Simulation summary

Compound, System, Method, Volume [Å³/atom], expt.
high quartz (silicon(IV) oxide), -3% biaxial strain in the (10-10) plane, non-SCC DFTB (tight binding), 12.7, unstrained SiO2 (P6222): volume 13.23 Å³/atom (diffraction)